Formula  Space group  Functional  Result  observed
tetragonal CdAl2GeAs4  I-42m  r2SCAN+rVV10  K_0 71 GPa  -
Zr4AlC2  P63/mmc  r²SCAN  density ρ 5.68 g/cm3; formation energy with respect to competing phases 64 meV per atom; cohesive energy E_c 6.67 eV atom⁻¹; density of states at the Fermi energy 0.35 per eV per atom  -
cubic VO  Pm-3m  r²SCAN  mean atomic volume 9.9 Å^3/atom  VO (Fm-3m): volume 8.74 Å³/atom (diffraction)
cubic Hf3NbO (100)  Pm-3m  r²SCAN  energy of hydrogen adsorption with the regularized-restored SCAN (r²SCAN) functional -0.84 eV  -